Calculated properties

| compound | system | functional | computed bandgap [eV] | expt. |
|---|---|---|---|---|
| orthorhombic I | at the r2SCAN+rVV10 geometry | LAK | 1.34 | band gap = 1.3 eV |